Simulation summary

| Crystal | Space group | Method | Remark | Result | experimental value |
|---|---|---|---|---|---|
| LuFe4Al8 | I4/mmm | r2SCAN | - | maximum atomic magnetic moment μ_max 1.95 μB; magnetization 0.43 T; absolute spin polarisation at the Fermi level 45 %; energetic preference for ferromagnetism over the lowest-lying alternative ordering 5 meV per magnetic atom | ordered moment = 1.3 μB (for Fe) |
| LiGd2RuO6 | P21/c | r2SCAN | - | maximum atomic magnetic moment μ_max 6.85 μB; magnetization 0.00 T; energetic preference for ferromagnetism over the lowest-lying alternative ordering -14 meV per magnetic atom | - |
| rhombohedral CuLaO3 | R-3c | r2SCAN+U | - | maximum atomic magnetic moment μ_max 0.79 μB; magnetization 0.00 T; energetic preference for ferromagnetism over the lowest-lying alternative ordering -184 meV per magnetic atom | - |
| Fe3AlC | R-3m | r2SCAN | - | maximum atomic magnetic moment μ_max 2.13 μB; magnetization 0.00 T; absolute spin polarisation at the Fermi level 0.00 %; energetic preference for ferromagnetism over the lowest-lying alternative ordering -82 meV per magnetic atom | - |
| monoclinic VMg2I6 | C2/m | r2SCAN+U+rVV10 | the magnetic order is undecided | maximum atomic magnetic moment μ_max 2.70 μB; magnetization 0.11 T; energetic preference for ferromagnetism over the lowest-lying alternative ordering 0.0 meV per magnetic atom | - |
| Mg8Ru | C2/m | r2SCAN | the magnetic order is undecided | maximum atomic magnetic moment μ_max 0.24 μB; magnetization 0.02 T; absolute spin polarisation at the Fermi level 1 %; energetic preference for ferromagnetism over the lowest-lying alternative ordering 2 meV per magnetic atom | - |
| Pd4Au3 | R-3m | r2SCAN | the magnetic order is undecided | maximum atomic magnetic moment μ_max 0.43 μB; magnetization 0.14 T; absolute spin polarisation at the Fermi level 66 %; energetic preference for ferromagnetism over the lowest-lying alternative ordering 1 meV per magnetic atom | - |
| orthorhombic Al2Tc | Fddd | r2SCAN | - | maximum atomic magnetic moment μ_max 0.68 μB; magnetization 0.21 T; absolute spin polarisation at the Fermi level 19 %; energetic preference for ferromagnetism over the lowest-lying alternative ordering 28 meV per magnetic atom | - |
| orthorhombic Fe2CeGeC | Cmcm | r2SCAN | - | maximum atomic magnetic moment μ_max 2.26 μB; magnetization 0.00 T; absolute spin polarisation at the Fermi level 0.00 %; energetic preference for ferromagnetism over the lowest-lying alternative ordering -130 meV per magnetic atom | - |
| tetragonal Pd5Fe4 | I4/mmm | r2SCAN | - | maximum atomic magnetic moment μ_max 3.29 μB; magnetization 1.34 T; absolute spin polarisation at the Fermi level 72 %; energetic preference for ferromagnetism over the lowest-lying alternative ordering 32 meV per magnetic atom | - |
| monoclinic Fe10YSi2 | C2/m | r2SCAN | - | maximum atomic magnetic moment μ_max 2.79 μB; magnetization 1.68 T; absolute spin polarisation at the Fermi level 34 %; energetic preference for ferromagnetism over the lowest-lying alternative ordering 145 meV per magnetic atom | Fe10YSi2 (ThMn12 type, I4/mmm): saturation moment per atom = 1.082 μB (77 K) |
| monoclinic double perovskite MnSr2TeO6 | - | r2SCAN | - | maximum atomic magnetic moment μ_max 4.10 μB; magnetization 0.00 T; energetic preference for ferromagnetism over the lowest-lying alternative ordering -50 meV per magnetic atom | - |
| tetragonal Co9YSi2 | I4_1/amd | r2SCAN | - | maximum atomic magnetic moment μ_max 1.60 μB; magnetization 1.02 T; absolute spin polarisation at the Fermi level 38 %; energetic preference for ferromagnetism over the lowest-lying alternative ordering 66 meV per magnetic atom | - |
| ZnMnSi2O6 | P21/c | r2SCAN+U | the magnetic order is undecided | maximum atomic magnetic moment μ_max 4.15 μB; magnetization 0.00 T; energetic preference for ferromagnetism over the lowest-lying alternative ordering -1 meV per magnetic atom | - |
| rhombohedral GaCo4Mn2Ge | R-3m | r2SCAN | - | maximum atomic magnetic moment μ_max 3.05 μB; magnetization 1.18 T; absolute spin polarisation at the Fermi level 56 %; energetic preference for ferromagnetism over the lowest-lying alternative ordering 89 meV per magnetic atom | - |
| triclinic Mn3Li2P9O28 | P-1 | r2SCAN+U | - | maximum atomic magnetic moment μ_max 3.32 μB; magnetization 0.00 T; energetic preference for ferromagnetism over the lowest-lying alternative ordering -2 meV per magnetic atom | - |
| monoclinic NbTi5C3 | C2/m | r2SCAN+rVV10 | the magnetic order is undecided | maximum atomic magnetic moment μ_max 0.07 μB; magnetization 0.04 T; absolute spin polarisation at the Fermi level 23 %; energetic preference for ferromagnetism over the lowest-lying alternative ordering 3 meV per magnetic atom | - |
| hexagonal AlZr4N2 | P6_3/mmc | r2SCAN | the magnetic order is undecided | maximum atomic magnetic moment μ_max 0.07 μB; magnetization 0.06 T; absolute spin polarisation at the Fermi level 30 % | - |
| tetragonal PdMnO4 | I4_1md | r2SCAN | - | maximum atomic magnetic moment μ_max 2.38 μB; magnetization 0.00 T; energetic preference for ferromagnetism over the lowest-lying alternative ordering -36 meV per magnetic atom | - |
| cubic Co7Mn | Fm-3m | r2SCAN | - | maximum atomic magnetic moment μ_max 3.31 μB; magnetization 2.07 T; absolute spin polarisation at the Fermi level 57 %; energetic preference for ferromagnetism over the lowest-lying alternative ordering 123 meV per magnetic atom | - |
| tetragonal AuGdTe2 | P-42_1m | r2SCAN+rVV10 | the magnetic order is undecided | maximum atomic magnetic moment μ_max 7.02 μB; magnetization 0.00 T; energetic preference for ferromagnetism over the lowest-lying alternative ordering -1 meV per magnetic atom | - |
| tetragonal Cr2Sr3O7 | I4/mmm | r2SCAN+U | - | maximum atomic magnetic moment μ_max 1.64 μB; magnetization 0.00 T; energetic preference for ferromagnetism over the lowest-lying alternative ordering -45 meV per magnetic atom | - |
| triclinic Ni3K4O6 | P1 | r2SCAN+U | - | maximum atomic magnetic moment μ_max 0.79 μB; magnetization 0.00 T; energetic preference for ferromagnetism over the lowest-lying alternative ordering -2 meV per magnetic atom | - |
| triclinic Mo5VCu6AgO24 | P1 | r2SCAN+U | the magnetic order is undecided | maximum atomic magnetic moment μ_max 0.70 μB; magnetization 0.00 T; energetic preference for ferromagnetism over the lowest-lying alternative ordering -2 meV per magnetic atom | - |